{"formula": "LaRh₂Sn₂", "sg": "P4/nmm", "xc": "r2SCAN", "electron phonon coupling lambda": 0.54, "three lowest branches share of lambda [%]": 29, "superconducting temperature [K]": 1.0, "superconducting temperature anisotropic [K]": 1.1, "superconducting temperature by McMillan's formula [K]": 1.2, "superconducting temperature by Allen and Dynes formula [K]": 1.2}
{"formula": "Sr₂IrPt₃Al₄", "sg": "P4̄m2", "xc": "PBEsol + spin-orbit coupling", "electron phonon coupling lambda": 0.34, "three lowest branches share of lambda [%]": 32, "superconducting temperature [K]": 0.00, "superconducting temperature anisotropic [K]": 0.00, "Sommerfeld coefficient with phonon enhancement [mJ/(K² mol of formula units)]": 15, "states of both spins at Fermi level [per eV per atom]": 0.48}
{"formula": "Mg₄RhPtSi₂", "sg": "P6̄m2", "xc": "PBEsol + spin-orbit coupling", "electron phonon coupling lambda": 0.17, "three lowest branches share of lambda [%]": 24, "superconducting temperature [K]": 0.00, "superconducting temperature anisotropic [K]": 0.00, "Sommerfeld coefficient with phonon enhancement [mJ/(K² mol of formula units)]": 3.9, "states of both spins at Fermi level [per eV per atom]": 0.17}
{"formula": "Fe2CoAl", "sg": "F-43m", "xc": "PBEsol", "electron phonon coupling lambda (carriers by spin, minority)": 0.29, "transport electron phonon coupling (carriers by spin, minority)": 0.28}
{"formula": "Y₂VIr₃", "sg": "R3̄m", "xc": "r2SCAN", "electron phonon coupling lambda": 0.32, "three lowest branches share of lambda [%]": 18, "superconducting temperature [K]": 0.00, "superconducting temperature anisotropic [K]": 0.00, "Sommerfeld coefficient with phonon enhancement [mJ/(K² mol of formula units)]": 10, "states of both spins at Fermi level [per eV per atom]": 0.56}
{"formula": "SmMgPd", "sg": "P6̄2m", "xc": "r2SCAN", "electron phonon coupling lambda": 0.56, "three lowest branches share of lambda [%]": 28, "superconducting temperature without 4f moments [K]": 1.2, "superconducting temperature anisotropic without 4f moments [K]": 1.3, "superconducting temperature by McMillan's formula without 4f moments [K]": 1.4, "superconducting temperature by Allen and Dynes formula without 4f moments [K]": 1.4}
{"formula": "YGaI", "sg": "P3̄m1", "xc": "PBEsol + spin-orbit coupling", "electron phonon coupling lambda": 0.18, "three lowest branches share of lambda [%]": 10, "superconducting temperature [K]": 0.00, "superconducting temperature anisotropic [K]": 0.00, "Sommerfeld coefficient with phonon enhancement [mJ/(K² mol of formula units)]": 2.5, "states of both spins at Fermi level [per eV per atom]": 0.29}
{"formula": "TaB", "sg": "Cmcm", "experimental value": "superconducting temperature = 4 K", "xc": "PBEsol + spin-orbit coupling", "electron phonon coupling lambda": 0.23, "three lowest branches share of lambda [%]": 34, "superconducting temperature [K]": 0.00, "superconducting temperature anisotropic [K]": 0.00, "Sommerfeld coefficient with phonon enhancement [mJ/(K² mol of formula units)]": 1.2, "states of both spins at Fermi level [per eV per atom]": 0.20}
{"formula": "Ti₄Ge₃Si", "sg": "P2₁/m", "xc": "r2SCAN", "electron phonon coupling lambda": 0.11, "three lowest branches share of lambda [%]": 9, "superconducting temperature [K]": 0.00, "superconducting temperature anisotropic [K]": 0.00, "Sommerfeld coefficient with phonon enhancement [mJ/(K² mol of formula units)]": 4.3, "states of both spins at Fermi level [per eV per atom]": 0.20}
{"formula": "HfPdPtAu", "sg": "I4̄m2", "xc": "r2SCAN", "electron phonon coupling lambda": 0.16, "three lowest branches share of lambda [%]": 32, "superconducting temperature [K]": 0.00, "superconducting temperature anisotropic [K]": 0.00, "Sommerfeld coefficient with phonon enhancement [mJ/(K² mol of formula units)]": 3.0, "states of both spins at Fermi level [per eV per atom]": 0.28}
{"formula": "SrNi₂Ge₂", "sg": "I4/mmm", "experimental value": "superconducting temperature = 0.87 K (ThCr2Si2 type, polycrystal, resistive transition midpoint, four-probe resistance)", "xc": "r2SCAN", "electron phonon coupling lambda": 0.82, "three lowest branches share of lambda [%]": 71, "superconducting temperature [K]": 3.4, "superconducting temperature anisotropic [K]": 3.7, "superconducting temperature by McMillan's formula [K]": 3.8, "superconducting temperature by Allen and Dynes formula [K]": 4.0}
{"formula": "Pd2Zn", "sg": "Pnma", "xc": "r2SCAN", "electron phonon coupling lambda": 0.12, "three lowest branches share of lambda [%]": 20, "superconducting temperature [K]": 0.00, "superconducting temperature anisotropic [K]": 0.00, "Sommerfeld coefficient with phonon enhancement [mJ/(K² mol of formula units)]": 1.8, "states of both spins at Fermi level [per eV per atom]": 0.23}
{"formula": "Ta", "sg": "Im3̄m", "experimental value": "electron–phonon coupling constant = 0.67 (by McMillan's formula, inverted McMillan formula from Tc and the Debye temperature), superconducting temperature = 4.48 K (bcc)", "xc": "r2SCAN", "electron phonon coupling lambda": 1.02, "superconducting temperature [K]": 8.7, "superconducting temperature anisotropic [K]": 9.0, "superconducting temperature by McMillan's formula [K]": 8.8, "superconducting temperature by Allen and Dynes formula [K]": 9.2, "superconducting gap [meV]": 1.5}
{"formula": "Co₅Ni", "sg": "P6̄2m", "xc": "PBEsol", "electron phonon coupling lambda (carriers by spin, minority)": 0.53, "transport electron phonon coupling (carriers by spin, minority)": 0.55}
{"formula": "YSc4Pd5", "sg": "P4/mmm", "xc": "r2SCAN", "electron phonon coupling lambda": 0.30, "three lowest branches share of lambda [%]": 22, "superconducting temperature [K]": 0.00, "superconducting temperature anisotropic [K]": 0.00, "Sommerfeld coefficient with phonon enhancement [mJ/(K² mol of formula units)]": 16, "states of both spins at Fermi level [per eV per atom]": 0.53}
{"formula": "LaZn₅", "sg": "P6/mmm", "xc": "r2SCAN", "electron phonon coupling lambda": 0.55, "three lowest branches share of lambda [%]": 43, "superconducting temperature [K]": 1.2, "superconducting temperature anisotropic [K]": 1.4, "superconducting temperature by McMillan's formula [K]": 1.4, "superconducting temperature by Allen and Dynes formula [K]": 1.4}